PET-OMAD-S (machine-learned potential) gives tetragonal Nb2CN (space group P4/mmm, tetragonal) a lowest q = 0 optical phonon frequency ν_opt (minus sign if imaginary) of -112.2 1/cm.

PET-OMAD-S (machine-learned potential) predicts that InAl2Sb3 (space group P1) has a volume per atom of 30.8 Å³ per atom.

RPBE predicts that tetragonal ordered Ga0.5Sc0.5N (space group P4/mmm, tetragonal) has a volume per atom of 11.1 Å³ per atom.

PBE gives rhombohedral GaAlAsSb (space group R3m, rhombohedral) (remark: without LO-TO splitting) a highest optical phonon frequency at Γ of 343 1/cm.

PBE gives orthorhombic Fe3CoB2 (space group Fmm2, orthorhombic) (uniaxial [010] strain of +0.8%) an electronic density of states near the Fermi level (within about 0.2 eV) of 0.746 states/eV per atom, a spin polarization near the Fermi level of -17.96 %, a maximum local spin moment of 1.958 μ_B, a strain-induced change in total energy of 0.715 meV/atom and a tension-positive uniaxial stress of 2.789 GPa.

PBE predicts that 2H-SiC (space group P63mc, hexagonal) (uniaxial [0001] strain of -0.5%) (remark: without LO-TO splitting) has a highest optical phonon frequency at Γ of 823 1/cm. In the lab, unstrained SiC (3-layer polytype, F-43m) shows a highest zone-centre phonon of 795 cm⁻¹ (Raman).

PBEsol gives a 2D sheet of SnBrI a mean 2D Young's modulus of 15.13 N/m.

PBE gives rhombohedral La3Fe7Pt2 (space group R-3m, rhombohedral) a lattice constant a of 5.265 Å and a lattice constant c of 25.95 Å.

PBEsol gives HfTi2VO8 (space group Pmmm) (-3% uniaxial strain along [001]) a net magnetic moment μ of 0.08 μ_B/atom.

PBE gives Pr2Fe3Ga9 (space group Cmcm) a lattice constant a of 12.91 Å, a b-axis lattice constant of 7.513 Å and a lattice constant c of 9.853 Å.

PET-OMat-S (machine-learned potential) predicts that FeNiB2 (space group Amm2) (+1% biaxial strain in the (001) plane) has a volume per atom of 8.0 Å³ per atom.

PBEsol gives V10Sn3Si3 (space group P-62m) (-1.2% biaxial strain in the (10-10) plane) a volume per atom of 14.5 Å³ per atom.

optB86b-vdW predicts that orthorhombic ordered W0.5Mo0.5 (space group Amm2, orthorhombic) has an electronic density of states near the Fermi level (within about 0.2 eV) of 0.543 states/eV per atom.

SevenNet-l3i5 (machine-learned potential) predicts that MnCoS (space group P42/mmc) has a volume per atom of 11.9 Å³ per atom.

PBEsol gives 2H-CuAlO2 (space group P63/mmc) a volume per atom of 9.9 Å³ per atom. Experimentally, it has a volume of 9.99 Å³/atom (diffraction).

WC predicts that HfTiO4 (space group P-4m2) has a calculated min. direct gap of 2.430 eV.

MACE-MPA-0+D3(BJ) (machine-learned potential) gives tetragonal ordered NaCl0.75Br0.25 (space group I4/mmm, tetragonal) ((100) in-plane biaxial strain of +0.75%) a volume per atom of 23.1 Å³ per atom.

PBEsol predicts that tetragonal Ni2Cu3Al3 (space group P4mm, tetragonal) (at 10 gigapascals) has a calculated band gap of 0.00 eV.

PBE gives trigonal Hf3V3Al6C10 (space group P-3m1, trigonal) ((0001) in-plane biaxial strain of -1.5%) an electronic density of states near the Fermi level (within about 0.4 eV) of 0.228 states/eV per atom.

SCAN gives orthorhombic ordered WGe0.6Si1.4 (space group Fmm2, orthorhombic) ((001) in-plane biaxial strain of +1.5%) an electronic density of states near the Fermi level (within about 0.4 eV) of 0.135 states/eV per atom.

HSE06@PBE gives a sheet of HfO2 (on the lattice of PtO2) an ionisation energy of 9.38 eV.

PBE predicts that tetragonal CuPt (space group P4/mmm, tetragonal) (at 6 gigapascals) has a volume per atom of 13.5 Å³ per atom.

PBE+U predicts that Zn2SnGeO6 (space group R3) has a calculated band gap of 1.37 eV.

PBEsol gives tetragonal InBN2 (space group P-4m2, tetragonal) a c13 of 155.2 GPa, a c33 of 428.7 GPa, a c44 of 119.7 GPa, a ν_VRH of 0.279, a longitudinal wave speed cL in a polycrystal of 7.603 km s⁻¹ and a transverse wave speed cT in a polycrystalline solid of 4.212 km s⁻¹.